Computed values

Measurements on BaTiO3 (Amm2) find a highest zone-centre phonon of 532 cm⁻¹ (Raman scattering).
Task: estimate the GGA-PBE result for orthorhombic BaTiO3 (remark: without LO-TO splitting).
Answer: ω_max(Γ) 551 1/cm

Task: estimate the r²SCAN result for C1 Ge1 Sn2 (P-4m2) (at a pressure of 1.5 GPa) (remark: without LO-TO splitting).
Answer: ω_max(Γ) 489 1/cm

Task: estimate the GGA-PBEsol result for Cu1 In2 (Fm-3m) (ε = +1.6% along [001], all other strain components zero) (remark: without LO-TO splitting).
Answer: ω_max(Γ) 155 1/cm

Measurements on unstrained GaP (zincblende, F-43m) find a highest zone-centre phonon of 365 cm⁻¹ (quoted experimental phonon frequency).
Q: What does DFT-LDA give for wurtzite GaP (P63mc) (-1% biaxial strain in the (10-10) plane) (remark: without LO-TO splitting)?
A: The ω_max(Γ) is 388 1/cm.

Task: estimate the PET-OMat-S (machine-learned potential) result for CuPt-ordered InGaAs2 (R3m) (+3.6% biaxial strain in the (0001) plane) (remark: without LO-TO splitting).
Answer: ω_max(Γ) 226 1/cm

Q: What does PET-OMat-S (machine-learned potential) give for a freestanding sheet of Sn1 Te1 (remark: without LO-TO splitting)?
A: The ω_max(Γ) is 150 1/cm.

Q: What does MACE-MPA-0 (machine-learned potential) give for Al4 Co1 Pt1 Rh2 (Cmmm) (remark: without LO-TO splitting)?
A: The ω_max(Γ) is 356 1/cm.

Task: estimate the PET-MAD-S 1.6 (machine-learned potential) result for Cl1 N1 Sr2 (R-3m) (remark: without LO-TO splitting).
Answer: ω_max(Γ) 393 1/cm

Task: estimate the rVV10 result for Ge2 Mg1 O5 Zr1 (P3m1) (remark: without LO-TO splitting).
Answer: ω_max(Γ) 674 1/cm

Q: What does GGA-PBE give for Ge1 Mn1 O4 (Cmmm) (remark: not the ground state; without LO-TO splitting)?
A: The ω_max(Γ) is 772 1/cm.

Experimentally, Mg1 N2 Si1 (wurtzite-derived orthorhombic, Pna21) has a highest zone-centre phonon of 1026 cm⁻¹ (powder, Raman).
Task: estimate the vdW-DF-C09 result for Mg1 N2 Si1 (P3m1) (remark: without LO-TO splitting).
Answer: ω_max(Γ) 1029 1/cm

Task: estimate the DFT-LDA result for half-Heusler TiNiSi (remark: without LO-TO splitting).
Answer: ω_max(Γ) 352 1/cm